First-principles data

formula  space group  case  functional  E_vac − E_VBM [eV]  expt.
SnSiO4  P-421m  (100) surface, 11.3 Å film  PBE+D3  7.5  -
Li5AlO4  Pmmn  (010) surface, 9.6 Å film  PBE0@PBE  6.5  -
orthorhombic germanium selenide  -  two-dimensional crystal, 1 layer  HSE06@PBE  5.0  GeSe (orthorhombic (GeS-type, Pnma)): ionisation energy = 5.47 eV (photoemission)
beta-silicon nitride  -  (0001) surface, 4.4 Å film  BLYP  5.5  -
SiCO4  Cc  (010) surface, 3.9 Å film  PBE  8.2  -
Sn2GeSeTe2  P3m1  (11-20) surface, 4.3 Å film  WC  4.7  -
LiScS2  P-6m2  (11-20) surface, 17.4 Å film  PBEsol  5.0  -
ZnO (zinc oxide)  F-43m  (110) surface, 8.2 Å film  PBE  5.9  ZnO (P63mc): ionisation energy = 7.82 eV (photothreshold)